{"compound": "hexagonal KO2Rh", "space_group": "P63/mmc, hexagonal", "method": "WC", "CBM effective mass [m₀]": 1.22}
{"compound": "tetragonal AlInMn2", "space_group": "P4/mmm, tetragonal", "system": "at the lattice parameters of Mn2InGa", "method": "rev-vdW-DF2", "calculated band gap [eV]": 0.00}
{"compound": "monoclinic AlGaInN5Sc2", "space_group": "Cm, monoclinic", "method": "r2SCAN+D3(BJ)-ATM", "remark": "doubtful: it includes the strain energy of another functional's geometry", "mixing enthalpy with respect to C2/m Sc2InAl2N5 and C2/m Sc2InGa2N5 [meV atom⁻¹]": 1.993}
{"compound": "orthorhombic C3NbVW", "space_group": "Amm2, orthorhombic", "method": "GGA-PBEsol", "longitudinal sound velocity vl (polycrystalline) [km/s]": 7.407, "transverse elastic wave velocity in the polycrystal [km/s]": 4.065, "θD from the mean sound velocity [K]": 621.5}
{"compound": "tetragonal NaO4RbSe", "space_group": "I-4, tetragonal", "method": "HSE", "formation enthalpy [eV per atom]": -1.42}
{"compound": "tetragonal BNiRh2Y", "space_group": "P4/mmm, tetragonal", "system": "uniaxial strain ε = +2% along [100]", "method": "r²SCAN", "electronic DOS in a window of about ±0.2 eV centered on the Fermi energy [states/eV per atom]": 0.062, "total energy per atom referenced to zero strain [meV atom⁻¹]": 4.725, "uniaxial tensile stress (negative in compression) [GPa]": 5.366}
{"compound": "orthorhombic CdMg2S4Zn", "space_group": "Amm2, orthorhombic", "method": "GGA-PBEsol", "remark": "without LO-TO splitting", "highest-frequency Γ mode without LO–TO splitting [cm^-1]": 358}
{"compound": "CdI2Cl", "space_group": "C2", "method": "r²SCAN", "remark": "doubtful: it relaxed to a cell whose proportions differ from the given one's by over 8%", "CBM effective mass [m₀]": 1.11}
{"compound": "tetragonal AgCu3", "space_group": "I4/mmm, tetragonal", "method": "r2SCAN+rVV10", "electronic DOS in a window of about ±0.2 eV centered on the Fermi energy [states/eV per atom]": 0.280, "avg. Fermi velocity vF [10⁵ m/s]": 11.49}
{"compound": "monoclinic MoNbS4", "space_group": "Pm, monoclinic", "method": "rev-vdW-DF2", "remark": "doubtful: it includes the strain energy of another functional's geometry", "mixing enthalpy with respect to R3m MoS2 and R3m NbS2 [meV atom⁻¹]": 4.461}
{"compound": "Mg6Bi2N", "space_group": "Fm-3m", "method": "WC", "average volume per atom [Å^3/atom]": 20.7}
{"compound": "orthorhombic AlAsGa2P2", "space_group": "Imm2, orthorhombic", "method": "mTASK", "CBM effective mass [m₀]": 0.31}
{"compound": "tetragonal Mg2Rh", "space_group": "I4/mcm, tetragonal", "method": "HSE", "remark": "doubtful: it includes the strain energy of another functional's geometry", "formation enthalpy [eV per atom]": -0.50}
{"compound": "tetragonal BeHg2MgTe4", "space_group": "I-42m, tetragonal", "method": "r²SCAN", "reciprocal of the direction-averaged inverse hole effective mass [m₀]": 0.199}
{"compound": "trigonal SSeW", "space_group": "P-3m1, trigonal", "system": "-0.8% equibiaxial strain in (0001)", "method": "HSE06+D3(BJ)", "calculated band gap [eV]": 1.40, "observed": "SSeW (P3m1): optical gap = 1.89 eV (film, 1 layer, 4 K, reflectance contrast and photoluminescence)"}
{"compound": "cubic double perovskite strontium aluminum tantalate", "system": "uniaxial strain ε = +1.2% along [001]", "method": "BEEF-vdW", "total energy per atom referenced to zero strain [meV atom⁻¹]": 1.055, "uniaxial tensile stress (negative in compression) [GPa]": 2.432}
{"compound": "triclinic Ge4P4Ru", "space_group": "P1, triclinic", "system": "(001) biaxial strain, ε∥ = +3%, ε⊥ = 0", "method": "GGA-PBEsol", "remark": "without LO-TO splitting", "highest-frequency Γ mode without LO–TO splitting [cm^-1]": 386}
{"compound": "rhombohedral AlB6Ga2", "space_group": "R-3m, rhombohedral", "method": "HSE", "electronic DOS in a window of about ±0.4 eV centered on the Fermi energy [states/eV per atom]": 0.122, "GH [GPa]": 82.76, "Young's modulus (Voigt–Reuss–Hill average) [GPa]": 214.5, "mixing enthalpy with respect to P6/mmm AlB2 and P6/mmm GaB2 [meV atom⁻¹]": 13.19, "νH": 0.296}
{"compound": "tetragonal Co4Ge6MoW", "space_group": "I4/mmm, tetragonal", "method": "r²SCAN", "formation enthalpy [eV per atom]": 0.26}
{"compound": "trigonal Hf2Se4Te2V", "space_group": "P3m1, trigonal", "system": "at the lattice parameters of Hf2SnSe4Te2", "method": "rVV10", "lowest Γ-point phonon frequency excluding acoustic modes (imaginary reported as negative) [cm^-1]": 13.21}
{"compound": "orthorhombic CrIrRu5Ti", "space_group": "Amm2, orthorhombic", "system": "at a pressure of 4 GPa", "method": "r²SCAN", "remark": "without LO-TO splitting", "highest-frequency Γ mode without LO–TO splitting [cm^-1]": 249}
{"compound": "Ga4AlP4As", "space_group": "I-4m2", "method": "r²SCAN", "remark": "without LO-TO splitting", "highest-frequency Γ mode without LO–TO splitting [cm^-1]": 457}
{"compound": "monoclinic BiI2PS2", "space_group": "Pm, monoclinic", "method": "r2SCAN0", "calculated lowest direct bandgap [eV]": 2.456}
{"compound": "rhombohedral C2LiLuO6", "space_group": "R-3, rhombohedral", "system": "uniaxial strain ε = +1.6% along [0001]", "method": "HSE06+BSE", "remark": "doubtful", "electron–hole binding energy of the lowest direct excitonic state [eV]": 2.603, "optical gap (lowest bright exciton) [eV]": 5.378, "index of refraction at 589 nm (excitons included)": 1.813}